Computed values

1. Pb4Ge5C (space group R3m): PBEsol volume 27.6 Å^3/atom
2. Cd3STe2 (space group I-4m2), +2% biaxial strain in the (100) plane: r2SCAN volume 32.4 Å^3/atom
3. ordered Ta0.5Nb0.5N (space group #51): PBEsol volume 10.4 Å^3/atom
4. Ir1 Ru3 (space group #25): LAK volume 14.2 Å^3/atom
5. rock-salt HgS (space group Fm-3m), at 2 GPa: PBEsol volume 20.0 Å^3/atom; vs experimental value: HgS (F-43m) at ambient pressure: volume 25.05 Å³/atom (diffraction)
6. ordered PtGe0.25Si0.75 (space group #6): r2SCAN volume 15.4 Å^3/atom
7. B2 AuMn: r2SCAN (remark: not the ground state) volume 16.6 Å^3/atom
8. ordered SbAsSe1.5Te1.5 (space group #6), [100] axis strained uniaxially by -2.4%: PBE+D3(BJ) volume 27.5 Å^3/atom